ordered Ba0.5Sr0.5AuAs0.25P0.75 (space group #5) by PBEsol (remark: doubtful: it relaxed to a cell whose proportions differ from the given one's by over 8%) -> volume 24 Å³ per atom
CdI2-type SiS2 (space group P-3m1) by r2SCAN+rVV10 -> volume 18 Å³ per atom; vs expt.: SiS2 (I-42d): volume 21.34 Å³/atom (diffraction)
cubic gallium(III) nitride by r2SCAN -> volume 11 Å³ per atom; vs expt.: GaN (P63mc): volume 11.52 Å³/atom (diffraction)
RaPtCl6 (space group #166) by PBEsol -> volume 26 Å³ per atom
PtAg2 (space group #10) by PBEsol -> volume 16 Å³ per atom
BaGaSbF (space group #129) by r2SCAN+SOC -> volume 25 Å³ per atom
Nb3B4 (space group #71) by r2SCAN -> volume 10 Å³ per atom; vs expt.: volume 10.97 Å³/atom (diffraction)
Mn3VCr3Ru (space group #47) by SevenNet-l3i5 (machine-learned potential) -> volume 12 Å³ per atom
ordered InP0.5Sb0.5 (space group #122) by GAM -> volume 32 Å³ per atom
TiTaC (space group #156) by r2SCAN -> volume 13 Å³ per atom
beta-RbCrCl3 (space group #12) by PET-OMat-S (machine-learned potential) (remark: not the ground state) -> volume 28 Å³ per atom
MgNb2C (space group #8) by PBEsol (remark: doubtful: it relaxed to a cell whose proportions differ from the given one's by over 8%) -> volume 16 Å³ per atom